Simulation summary

Formula	Space group	System	Theory	Volume [Å³/atom]	expt.
Ge1 Sb2 Se2 Te2	Imm2, orthorhombic	at 1 GPa	DFT (PBEsol)	28.0	-
B2 NiMn	Pm-3m, cubic	-	PET-OMat-S (machine-learned potential)	12.4	volume = 13.23 Å³/atom (diffraction)
ordered In<sub>0.5</sub>Al<sub>0.5</sub>P<sub>0.5</sub>As<sub>0.5</sub>	R3m, rhombohedral	-	DFT (LDA)	23.6	-
Ga5 N6 Sc1	P3m1, trigonal	-	PET-OMAD-S+D3(BJ) (machine-learned potential)	11.6	-
WMoS4	P-6m2	-	r2SCAN+rVV10	18.1	-
Al4 Er1 Fe8	I4/mmm, tetragonal	-	DFT (PBE)	13.6	-
Bi1 Fe2 La1 O6	R32, rhombohedral	-	CHGNet 0.3.0 (machine-learned potential)	12.4	-
Dy1 O3 Pd1 Rb1	Imm2, orthorhombic	-	DFT (PBEsol)	14.5	-
ordered Sc<sub>0.8</sub>Ga<sub>0.2</sub>N	I4/mmm, tetragonal	-	DFT (PBE)	11.2	-
TaW3S6Te2	P3m1	+0.75% uniaxial strain along [1-100]	PBE+D3(BJ)	19.1	-
Ta3NbAs3P	C2	+0.8% biaxial strain in the (001) plane	PET-MAD-S 1.6+D3(BJ) (machine-learned potential)	16.9	-
Al2 Dy3 Mn6	I-42m, tetragonal	-	DFT (PBE)	17.8	-
ordered Cd<sub>0.5</sub>Zn<sub>0.5</sub>S<sub>0.5</sub>Se<sub>0.5</sub>	Pmm2, orthorhombic	-	DFT (PBEsol)	23.5	-
Ge1 Hf1 O4	Cmmm, orthorhombic	-	SevenNet-l3i5+D3(BJ) (machine-learned potential)	11.1	Ge1 Hf1 O4 (I41/a): volume = 10.34 Å³/atom (diffraction)
magnesium tin nitride	Ima2, orthorhombic	-	DFT (PBE)	17.4	-
Cu2 O6 P2 Sr1	I4/mcm, tetragonal	-	WC	13.5	-
palladium ditelluride	Pa-3, cubic	-	PET-OMat-S (machine-learned potential)	24.9	PdTe2 (P-3m1): volume = 23.90 Å³/atom (113 K, diffraction)
ordered Cd<sub>0.5</sub>Zn<sub>0.5</sub>MnTe<sub>2</sub>	R3m, rhombohedral	+1.6% uniaxial strain along [11-20]	DFT (PBE)	32.6	-
C2 Co1 Ni1	P4/mmm, tetragonal	-	AM05	7.6	-
ZnSiPSb	Pmm2	-	PET-MAD-S 1.6 (machine-learned potential)	22.9	-
Cu4 Ni3	I4/mmm, tetragonal	at 16 GPa	MACE-MPA-0 (machine-learned potential)	10.6	-
L12 Fe<sub>3</sub>Pd	-	spins ferromagnetic	DFT (PBE)	13.1	Fe3Pd (Pm-3m): volume = 13.91 Å³/atom (diffraction)
HfSi3O8	R3m	-	MACE-MPA-0+D3(BJ) (machine-learned potential)	19.9	-
aluminum nitride	-	-0.75% biaxial strain in the (0001) plane	DFT (r2SCAN)	10.3	unstrained AlN (P63mc): volume = 10.43 Å³/atom (diffraction)